Simulation summary

According to MACE-MPA-0 (machine-learned potential), LiAuTe (Fddd, no. 70) has a bulk elastic modulus of 26 GPa.
According to RPBE, Mo3Fe3Ga2C2 (P-4m2, no. 115) has a magnetization M of 0.51 μB per atom.
At the PBE level, LiPtCd2 (Fm-3m, no. 225) shows a computed band gap of 0.00 eV.
At the rVV10 level, Ge2Y2Te5 (P-3m1, no. 164) (+1.5% equibiaxial strain in (0001), other strain components zero) shows a softest optical mode frequency at q = 0 (negative if unstable) of -58.95 cm⁻¹.
At the PBEsol+D3 level, 2H-tin disulfide (+1.6% equibiaxial strain in (0001), other strain components zero) shows a directionally averaged hole effective mass (harmonic mean) of 0.429 mₑ, a strain energy per atom of 5.509 meV per atom and a mean in-plane stress σ∥ (positive = tensile) of 2.547 GPa.
At the PBE level, GaAlN2 (P3m1, no. 156) (P3m1 site ordering, fraction of unlike pairs = 38%) shows a computed band gap of 2.61 eV.
According to PBEsol, IrCo3GeSi3 (R3, no. 146) (under 1.5 GPa) has an a of 6.365 Å, a unit-cell edge length c of 7.900 Å, a theoretical density of 9.453 g/cm3, an avg. NN distance rNN of 2.341 Å, a shortest center-to-vertex distance in the Si coordination polyhedron of 2.329 Å and a longest Si–neighbour distance in the first coordination sphere of 2.925 Å.
At the PET-OMat-S+D3(BJ) (machine-learned potential) level, Zn3InGaO6 (R3m, no. 160) (ε_[1-100] = +2.4%, uniaxial) shows a strain energy per atom of 2.951 meV per atom and a σ_uniaxial (tensile > 0) of 3.326 GPa.
According to MACE-MPA-0 (machine-learned potential), HfMoN2 (P-6) has a softest optical mode frequency at q = 0 (negative if unstable) of 70.18 cm⁻¹.
According to PBEsol0, Pb3SnS4 (P4/mmm) (on the lattice of Pb3SnSe4) has a computed band gap of 1.33 eV.
At the LDA level, BaGe (barium monogermanide) (P6_3/mmc, no. 194) (relaxed from the NiAs structure type) shows an atomic volume of 33.8 Å3/atom. When BaGe (Cmcm) is measured, the volume is 32.45 Å³/atom (diffraction).
At the WC level, CaMn2P2 (P-3m1) shows a mean density of states in a window of roughly ±0.2 eV centred on EF of 0.665 states/eV per atom, a spin polarisation in the vicinity of the Fermi level of 13.79 % and a largest single-site spin moment (m_max) of 1.662 Bohr magnetons.
At the PBE level, an ultrathin sheet of TiSn2Se6 (-1.5% uniaxial strain along the shortest lattice vector) shows an in-plane lateral strain of 0.459 %.
At the PBEsol level, HfTi2W3N6 (P3m1, no. 156) (+2% equibiaxial strain in (0001), other strain components zero) shows a mean density of states in a window of roughly ±0.4 eV centred on EF of 0.399 states/eV per atom, a strain energy per atom of 17.76 meV per atom and a mean in-plane stress σ∥ (positive = tensile) of 13.78 GPa.
According to PET-OMat-S+D3(BJ) (machine-learned potential), Ta3SbO10 (Pm, no. 6) (ε_[010] = +0.75%, uniaxial) has an atomic volume of 14.1 Å3/atom.
At the revPBE level, Y6SiC2Pb (P4/mmm, no. 123) shows an electronic density of states at the Fermi level N(EF) of 0.427 states/eV per atom.
At the r²SCAN level, rock-salt nickel oxide (remark: not the ground state) shows a largest single-site spin moment (m_max) of 1.669 Bohr magnetons. As measured, NiO (Fm-3m) has an ordered moment of 1.9 μB (for Ni).
According to PET-OMAD-S (machine-learned potential), PdSi4 (Ccce, no. 68) has a Debye characteristic temperature from elastic data of 444.1 K.
At the PBEsol level, W6GaAl (Pm-3, no. 200) (ε_[110] = +2.4%, uniaxial) shows a theoretical density of 16.21 g/cm3, an avg. NN distance rNN of 2.551 Å, a shortest center-to-vertex distance in the Ga coordination polyhedron of 2.756 Å, a longest Ga–neighbour distance in the first coordination sphere of 2.823 Å and an average strain perpendicular to the loading direction of -0.674 %.
At the PBE level, rhombohedral antimony (R-3m, no. 166) (ε_[0001] = -2.4%, uniaxial) shows an atomic volume of 31.1 Å3/atom. In experiments on unstrained Sb (R-3m), the volume is 30.21 Å³/atom (299 K, diffraction).
According to PET-MAD-S 1.6 (machine-learned potential), InAl3Sb4 (Pm, no. 6) has a formation enthalpy of -0.24 eV atom⁻¹.
According to PBEsol, MoIrSi (F-43m, no. 216) has a softest optical mode frequency at q = 0 (negative if unstable) of 247.2 cm⁻¹.
According to r²SCAN, Pb2ZrTiO6 (PZT 50/50) (Pmm2, no. 25) (remark: doubtful: it includes the strain energy of another functional's geometry) has a formation enthalpy of -2.66 eV atom⁻¹.
According to PBEsol, Ni4GeSi (P-6, no. 174) has an atomic volume of 11.1 Å3/atom.
According to PBEsol, TiTaC2 (Pmmn, no. 59) has a mean density of states in a window of roughly ±0.2 eV centred on EF of 0.298 states/eV per atom.
At the LAK level, SnGeSb2Te5 (Cm, no. 8) (remark: doubtful: it includes the strain energy of another functional's geometry) shows a formation enthalpy of 0.00 eV atom⁻¹.
At the PBE level, K3AgCr2O8 (P-3m1) shows a theoretical density of 3.239 g/cm3, an avg. NN distance rNN of 1.944 Å, an a of 5.942 Å, a unit-cell edge length c of 7.665 Å and a mean distance between the silver site and the 6 closest atoms of 2.415 Å.
At the HSE06@PBE level, NaMgHBr2 (Pmmm, no. 47) shows a computed Eg^dir of 5.058 eV.
At the PET-OMat-S (machine-learned potential) level, YGaAl2N4 (P3m1, no. 156) (remark: doubtful: the cell is unstable against strain in DFT) shows a bulk elastic modulus of 147 GPa.
According to PET-MAD-S 1.6 (machine-learned potential), a sheet of BiSbSeTe2 (+4% biaxial strain in its plane) has a strain energy per atom of 20.05 meV per atom and an average in-plane stress (tensile positive) of 2.348 N/m.
At the PBE level, AgCrSe2 (silver chromium diselenide) (R3m, no. 160) ((0001) biaxial strain, ε = -0.5%) shows a largest single-site spin moment (m_max) of 2.823 Bohr magnetons, a strain energy per atom of 0.297 meV per atom and a mean in-plane stress σ∥ (positive = tensile) of -0.444 GPa. Experiment gives unstrained AgCrSe2 (R3m) an ordered moment of 2.55 μB (for Cr, powder neutron diffraction).
At the r²SCAN level, LaIrGe3 (I4mm, no. 107) ((001) biaxial strain, ε = -1%) shows an atomic volume of 19.7 Å3/atom.